| Compound | Space group | System | Functional | Remark | Result | lab value |
|---|---|---|---|---|---|---|
| BiAgP2S6 | P312, no. 149 | - | HSE06 hybrid DFT | - | calculated band gap 2.66 eV | BiAgP2S6 (P-1): band gap 1.7 eV (powder, 295 K, diffuse reflectance) |
| ThYb | Pm-3m, no. 221 | - | r2SCAN+rVV10 | - | net moment 0.00 μB/atom | - |
| NiLaPO | P4/nmm, no. 129 | - | r2SCAN meta-GGA | - | phonon-limited resistivity at 300 K along the best direction in r2SCAN 39.42 μΩ cm | - |
| PtNa2Se2 | Cmc21, no. 36 | - | r2SCAN+rVV10 | - | static permittivity 11.3 | - |
| K2CuBr3 | Pnma | - | r2SCAN+rVV10 | - | density 3.65 g/cm³; energy above competing phases 3 meV/atom; cohesive energy 3.17 eV/atom | - |
| Ni12Zr2P7 | P-6, no. 174 | - | r2SCAN meta-GGA | - | share of sunlight that a flat surface absorbs 46 %; plasmonic quality −ε1/ε2 at 633 nm 0.00; reflectance at 633 nm 48 %; transmittance of daylight through a film 10 nm thick 31 %; contrast of the reflectance between polarisations at 633 nm 6 points; ratio of the second-greatest to the greatest of the three principal plasma energies 0.64 | - |
| TaMgC2O5 | C2/m, no. 12 | - | r2SCAN+rVV10 | without LO-TO splitting | top optical phonon 1863 cm-1 | - |
| Mg2Pt3ZnSn3 | I-4m2 | - | r2SCAN+rVV10 | - | width of the hyperbolic range of photon energy 0.00 eV; chroma C* 42; lightness L* 90; redness a* -6; yellowness b* 41; least plasma energy over polarisations 6.44 eV | - |
| Co2NbYGe2Si2 | Pmma, no. 51 | - | r2SCAN meta-GGA | - | energy of formation -0.41 eV/atom | - |
| ZrSe2S | P21/m, no. 11 | - | HSE06+D3 | - | calculated least direct gap 1.21 eV; density 5.46 g/cm³; energy above competing phases -22 meV/atom | - |
| Mg3NiPt2Sn3 | I-4m2 | wavelength: 633, thickness: 10 | r2SCAN meta-GGA | - | least plasma energy over polarisations 5.92 eV; ratio of the second-greatest to the greatest of the three principal plasma energies 1; reflectance at 633 nm 73 %; plasmonic quality −ε1/ε2 at 633 nm 1.53; lightness L* 84; redness a* 2 | - |
| tungsten trioxide | R-3c, no. 167 | - | r2SCAN meta-GGA | - | volume 13.1 Å³/atom | WO3 (P21/c): volume 13.24 Å³/atom (diffraction) |
| Mg2Rh | I4/mmm | - | r2SCAN meta-GGA | - | phonon-limited resistivity at 300 K along the best direction 4.96 μΩ cm; ratio of the highest to the lowest resistivity by direction 1.40; phonon-limited resistivity at 77 K by Ziman's formula in r2SCAN 0.94 μΩ cm; rise of the phonon-limited resistivity with temperature at 300 K in r2SCAN 0.37 % per K; Drude lifetime of the electrons at 300 K in r2SCAN 25.8 fs; plasma energy in r2SCAN 5.56 eV | - |
| InCdLiO3 | Imm2, no. 44 | - | r2SCAN meta-GGA | without LO-TO splitting | top optical phonon 517 cm-1 | - |
| AgPdHf4 | P4/mmm, no. 123 | - | isotropic Eliashberg theory in PBEsol | - | superconducting temperature by isotropic Eliashberg theory 0.2 K | - |
| TiAl3-type Ga3Nb | - | - | phonons alone in r2SCAN, at 300 K | - | mean free path of electrons at 300 K in r2SCAN 29.1 nm | - |
| BaBi2S4 | Pnma | - | G0W0 from r2SCAN (with r2SCAN's spin-orbit coupling added) | - | calculated least direct gap by G0W0 with spin-orbit coupling 1.55 eV; calculated excess of the least direct gap over the band gap by G0W0 with spin-orbit coupling 0.14 eV | - |
| Sn2Y3Ge3 | Cmcm, no. 63 | - | r2SCAN+rVV10 | - | net moment 0.00 μB/atom | - |
| Cd2OF2 | C2/c | - | rev-vdW-DF2 | - | volume 14.9 Å³/atom | - |
| K3RhO6H6 | R-3c, no. 167 | - | the Bethe-Salpeter equation (on r2SCAN's bands) | - | binding energy of the lowest singlet exciton by the Bethe-Salpeter equation 3.107 eV; height of the first bright exciton above the lowest singlet 2379 meV; separation of the lowest singlet from the first that isn't dark 2379 meV; height of the lowest singlet exciton above the lowest triplet 520.1 meV | - |
| rubidium hydrosulfide | P4/nmm, no. 129 | - | HSE06 hybrid DFT | - | calculated least direct gap 4.36 eV | - |
| zincblende beryllium selenide | F-43m, no. 216 | - | r2SCAN+rVV10 | - | net moment 0.00 μB/atom | - |
| 3R-tantalum disulfide | R3m, no. 160 | - | rev-vdW-DF2 | - | net moment 0.00 μB/atom | - |
| Ti2HgSi2N5 | P-3m1, no. 164 | - | r2SCAN+rVV10, from the optical spectrum | - | plasma energy of the free electrons 4.15 eV | - |
| CrMnLa2O6 | C2/m, no. 12 | - | HSE06 hybrid DFT | - | calculated band gap 2.70 eV | - |
| GaGeTe | R-3m | - | r2SCAN+rVV10 | - | hole mass in the heaviest direction 0.76 mₑ; holes' distance to the next band at their edge 0.79 eV; electrons' least distance to the next band, among the states near their edge 0.57 eV; holes' least distance to the next band, among the states near their edge 0.69 eV; greatest mass of either carrier in any direction 0.76 mₑ | - |
| K2PtI6 | Fm-3m | - | r2SCAN meta-GGA | - | net moment 0.00 μB/atom | - |
| BiCa3Br3 | Pm-3m, no. 221 | - | DD-RSH-CAM with spin-orbit coupling | - | calculated band gap 2.60 eV | - |
| CuTlO | I-4m2, no. 119 | - | HSE06 hybrid DFT | - | calculated band gap 1.45 eV | - |
| B-Nb2O5 | C2/c | - | HSE06 hybrid DFT | without LO-TO splitting | top optical phonon 966 cm-1 | highest zone-centre phonon 935 cm⁻¹ (B, 298 K) |
| Ge3TeI2Br2 | P-3m1, no. 164 | - | HSE06 hybrid DFT | - | calculated band gap 1.82 eV | - |
| Zn2CaAsP | P3m1, no. 156 | - | DD-RSH-CAM with spin-orbit coupling | - | calculated excess of the least direct gap over the band gap by DD-RSH-CAM 0.30 eV | - |